Computed values

wurtzite AlP (P63mc)
functional: PBE0@PBE
calculated bandgap: 3.34 eV
measured: AlP (F-43m): band gap 2.5 eV

orthorhombic Li3SnC2 (Imm2), external pressure of 8 GPa
functional: HSE06
calculated bandgap: 0.00 eV

cubic Fe2Ni (Fm-3m)
functional: GGA-PBEsol
a-axis length: 5.395 Å
crystal density: 7.208 g/cm3
mean distance to the closest neighbouring atom: 2.336 Å

ScAlN2 (Cm), +1.5% uniaxial strain along [001]
functional: GGA-PBE
cell volume per atom: 12.4 Å3/atom

orthorhombic Mn2Fe3Co3 (Pmm2), +2.4% uniaxial deformation along [100]
functional: MEAM (force field)
strain energy: 2.875 meV atom⁻¹
uniaxial stress (tension positive): 2.772 GPa

tetragonal NaLaSn2S6 (P4/mmm)
functional: PET-OMat-S (machine-learned potential)
elastic stiffness constant C44: 14.62 GPa
Poisson's ratio νH in the Hill approximation: 0.358
aggregate compressional wave velocity VP: 4.401 km s⁻¹
transverse wave speed cT in a polycrystalline solid: 2.067 km s⁻¹
elastic Debye temperature θD: 236.0 K

CsCrCl3 (C2/m)
functional: r²SCAN
remark: not the ground state
maximum local spin moment: 3.470 μ_B
measured: CsCrCl3 (phase not stated): ordered moment 3.2 μB (for Cr, neutron diffraction)

monoclinic HfO2 (P2_1/c)
functional: PET-OMat-S+D3(BJ) (machine-learned potential)
cell volume per atom: 11.5 Å3/atom
measured: volume 11.53 Å³/atom (diffraction)

Cr2NBr (P3m1)
functional: GGA-PBE
remark: doubtful
crystal density: 5.674 g/cm3
mean distance to the closest neighbouring atom: 2.045 Å
a-axis length: 3.259 Å
lattice parameter c: 6.297 Å
d_avg (Cr site to first-shell neighbours): 1.877 Å

monoclinic ordered Al0.5Ga0.5As (Cm), Cm-ordered, unlike-pair fraction 50%
functional: GFN1-xTB (tight binding)
E_rel (reference: Cm ordering, 44% unlike pairs): -1.616 meV atom⁻¹

LiTaO3 (C2/c)
functional: revPBE
calculated direct band gap: 4.236 eV
measured: LiTaO3 (R3c): smallest direct gap 4.9 eV (298 K)

tetragonal CaMnSe2 (I4_1/amd)
functional: LDA
magnetic moment: 0.00 μB per atom

TaSi3Ge4 (P-43m)
functional: GGA-PBE
lowest ω_opt(Γ) (< 0 if imaginary): 65.01 1/cm

tetragonal ZrS2 (P4_2/nmc)
functional: HSEsol
calculated bandgap: 1.54 eV
measured: ZrS2 (P-3m1): band gap 1.68 eV (n-type)

orthorhombic Cu2MnO4 (Imma)
functional: PBE+U
magnetic moment: 0.51 μB per atom

GaSe, 2D form, constrained to the GaTe lattice
functional: HSE06+D3(BJ)
calculated direct band gap: 1.306 eV

cubic CsPbBr3 (Pm-3m), sheared by +3.6% between the [110] and [001] axes
functional: HSE06@PBE
calculated bandgap: 1.89 eV

cubic MoSTe (F-43m)
functional: WC
cell volume per atom: 21.9 Å3/atom

wurtzite SnC
functional: GGA-PBEsol
effective mass of electrons: 0.10 m₀

β-Si3N4, +1.5% biaxial strain in (0001), no Poisson relaxation
functional: GFN1-xTB (tight binding)
strain energy: 7.409 meV atom⁻¹
mean in-plane stress σ∥ (positive = tensile): 6.763 GPa

TiNb (R-3m)
functional: GGA-PBEsol
ΔHf: 0.18 eV/atom

PbBi2Te4, 2D form
functional: GGA-PBE
remark: doubtful: it includes the strain energy of another functional's geometry
ΔHf: -0.27 eV/atom

Sb3ScSe2Te4, sheet, on the lattice of Sb3GaSe2Te4
functional: GGA-PBE
mean distance to the closest neighbouring atom: 2.843 Å
thickness d from the bottommost to the topmost atom: 7.146 Å
average distance from the Sc site to its 6 nearest neighbors: 2.876 Å

rhombohedral ordered InTe0.25Se0.25S0.5 (R3m)
functional: PBE+D3(BJ)
a-axis length: 4.033 Å
lattice parameter c: 49.45 Å
crystal density: 5.219 g/cm3
mean distance to the closest neighbouring atom: 2.651 Å
min. In–1NN distance: 2.576 Å
maximum first-shell bond length around indium: 2.800 Å